Computed values

BTe (P3̄m1, no. 164) by r²SCAN+D3(BJ) => lowest optical phonon at the zone centre (negative if imaginary) 95.28 cm⁻¹
MgTe (F-43m), +0.8% biaxial strain in the (001) plane by DFT-LDA => energy relative to the unstrained cell 0.414 meV/atom, mean in-plane stress, positive in tension 0.271 GPa
OsV₂ (P3̄m1, no. 164) by r2SCAN meta-GGA (remark: without LO-TO splitting) => highest zone-center phonon frequency 304 cm⁻¹
Ge₂N₂O (Cmc2₁, no. 36), -0.8% isotropic strain within the (001) plane by r2SCAN meta-GGA => lowest optical phonon at the zone centre (negative if imaginary) 143.3 cm⁻¹, mean electronic relative permittivity 3.846, long-wavelength refractive index (mean over directions) 1.961 [experiment: Ge2N2O (phase not stated): refractive index = 1.8 (film, GeO2 layer nitrided by long ammonia anneal)]
α-V2O5 (Pmmn) by r²SCAN+D3(BJ) => volume 12.4 Å³ per atom [experiment: volume = 12.91 Å³/atom (diffraction)]
InZrHfMg (P2/m, no. 10) by HSE06 hybrid DFT => volume 21.6 Å³ per atom
Ca₃Sr₅N₄Se (Cm, no. 8) by HSE06 hybrid DFT => density 3.456 g/cm³, mean distance to the nearest neighbour 2.524 Å, lattice constant a 13.25 Å, lattice constant b 7.716 Å, lattice constant c 8.258 Å, β of the conventional cell 127.9 °
Mg₂Pb₂S₃Se (Pmm2, no. 25) by HISS+SOC => volume 29.3 Å³ per atom
Y₂OS₂ (Cmc2₁, no. 36) by rVV10 => theoretical smallest direct gap 2.517 eV
CaCs₂H₂F₂ (I4/mmm, no. 139), at 2 GPa by optB88-vdW => volume 21.0 Å³ per atom
W₅Mo₂ (R3̄m, no. 166) by GGA-PBEsol => elastic constant C33 485.4 GPa, elastic constant C44 155.7 GPa, Poisson's ratio (Hill average) 0.297, longitudinal speed of sound in a polycrystal 5.463 km/s, transverse speed of sound in a polycrystal 2.938 km/s, elastic Debye temperature 390.8 K
HgCd₃S₃Se (Amm2, no. 38) by GGA-PBEsol => elastic Debye temperature 193.1 K
KSrMg4 (F-43m) by GGA-PBEsol => volume 31.5 Å³ per atom
Y3LuO6 (P3m1) by MACE-MPA-0 (machine-learned potential) => elastic constant C44 81.55 GPa, Poisson's ratio (Hill average) 0.359, longitudinal speed of sound in a polycrystal 5.678 km/s, transverse speed of sound in a polycrystal 2.663 km/s, elastic Debye temperature 374.3 K
In₂Ti₆N (Fm3̄m, no. 225) by PET-OMAD-S (machine-learned potential) (remark: without LO-TO splitting) => highest zone-center phonon frequency 547 cm⁻¹
Al₂AuPt₃Mg₄ (C2, no. 5) by optB88-vdW (remark: doubtful: it includes the strain energy of another functional's geometry) => formation energy -0.82 eV per atom
RuZr₅ (Cmmm, no. 65) by GGA-PBEsol => density of states within about 0.2 eV of the Fermi level 1.118 states/eV per atom, shear modulus (Hill average) 44.61 GPa, Young's modulus (Hill average) 118.2 GPa, Poisson's ratio (Hill average) 0.325, longitudinal speed of sound in a polycrystal 4.767 km/s, transverse speed of sound in a polycrystal 2.430 km/s
Sn₂ZnHgAs₄ (I4̄, no. 82), fixed HgZnSn₂Sb₄ cell by r2SCAN meta-GGA => mean distance to the nearest neighbour 2.745 Å, mean distance from the As site to its 4 nearest neighbours 2.784 Å
Cu₆AlIr (P4/mmm, no. 123) by r2SCAN meta-GGA => density 10.25 g/cm³, mean distance to the nearest neighbour 2.534 Å, lattice constant a 3.777 Å, lattice constant c 6.817 Å, mean distance from the Al site to its 12 nearest neighbours 2.572 Å
ZnHgMg₂Te₄ (P3m1, no. 156) by PBEsol+D3(BJ) => formation energy -0.45 eV per atom
LaSeO₃F (P1̄, no. 2), uniaxial strain ε = -3% along [001] by SevenNet-0 (machine-learned potential) => volume 19.4 Å³ per atom
TlIn₂RbSe₄ (P6̄m2, no. 187), -2% isotropic strain within the (101̄0) plane by r2SCAN meta-GGA => lattice constant c 15.32 Å, density 6.334 g/cm³, mean distance to the nearest neighbour 2.897 Å, shortest distance from Se to its first shell of neighbours 2.758 Å, longest distance from Se to its first shell of neighbours 2.830 Å, strain normal to the (10-10) plane 1.777 %
V3Zn6Al2Ga (C2/m), at 2 GPa by r2SCAN meta-GGA (remark: without LO-TO splitting) => highest zone-center phonon frequency 364 cm⁻¹
CdK₂RbCsAs₂ (R3m, no. 160) by r2SCAN meta-GGA => theoretical band gap 0.85 eV
wurtz-stannite CdCu₂SiS₄, at 7.5 GPa by DD-r²SCANH => theoretical smallest direct gap 2.837 eV [experiment: CdCu2SiS4 (Pmn21) at ambient pressure: optical gap = 2.52 eV (at an unstated temperature, by diffuse reflectance spectroscopy)]
Cu₂PbSrAs₂ (P3̄m1, no. 164) by BEEF-vdW => volume 22.9 Å³ per atom
CuLaSi (P6₃/mmc, no. 194), uniaxial strain ε = -1.5% along [112̄0] by r²SCAN+SOC => density of states within about 0.2 eV of the Fermi level 0.461 states/eV per atom
SnGeSeTe (Pmn21) by r²SCAN+rVV10 => volume 27.8 Å³ per atom
Ba₂CN₂Br₂ (C2/m, no. 12) by r²SCAN+D4 => formation energy -1.76 eV per atom
Ga₃AlY₄O₁₂ (P1̄, no. 2) by GGA-PBEsol => mean electronic relative permittivity 4.462, long-wavelength refractive index (mean over directions) 2.112
Mg2NbN3 (Cmcm) by GGA-PBEsol => highest zone-centre vibration of the computed cell 797.7 cm⁻¹
HgCdCuAs₂O₈ (P1, no. 1) by GGA-PBEsol (remark: doubtful: the cell and its end members may not have kept one structure) => energy of mixing from CuCd2As2O8 and CuHg2As2O8 in the P-1 structure 8.316 meV/atom